At the SevenNet-l3i5 (machine-learned potential) level, TaSi2C3 [I-4m2, tetragonal] shows an isotropic shear modulus μ (Hill approximation) of 25.69 GPa, a Young's modulus E in the Hill approximation of 73.41 GPa, a c11 of 328.3 GPa, a c12 of 53.34 GPa, a c13 of 130.0 GPa and a c33 of 255.2 GPa.
According to PET-OMat-S (machine-learned potential), InGa4AsSb4 [R3m] has an isotropic shear modulus μ (Hill approximation) of 25.73 GPa, a Young's modulus E in the Hill approximation of 64.53 GPa, a c11 of 80.14 GPa, a c12 of 26.26 GPa, a c13 of 22.57 GPa and a c33 of 90.94 GPa.
Experiment gives BaO (Fm-3m) a shear modulus of 35.4 GPa. Experiment gives BaO (rock salt, Fm-3m) a Poisson's ratio of 0.282 (280 K, adiabatic, Hill average of single-crystal constants, ultrasonic pulse). According to r2SCAN, barium oxide [F-43m, cubic] has an isotropic shear modulus μ (Hill approximation) of 8.89 GPa, a Young's modulus E in the Hill approximation of 25.27 GPa, a total-energy difference E − E_P63/mmc of 79.72 meV atom⁻¹ and a Poisson's ratio from the Hill-averaged bulk and shear moduli of 0.420.
At the PBEsol level, HgLaPO [P4/nmm, tetragonal] shows an isotropic shear modulus μ (Hill approximation) of 32.31 GPa, a Young's modulus E in the Hill approximation of 84.86 GPa, a c11 of 168.0 GPa, a c12 of 47.54 GPa and a c13 of 49.38 GPa.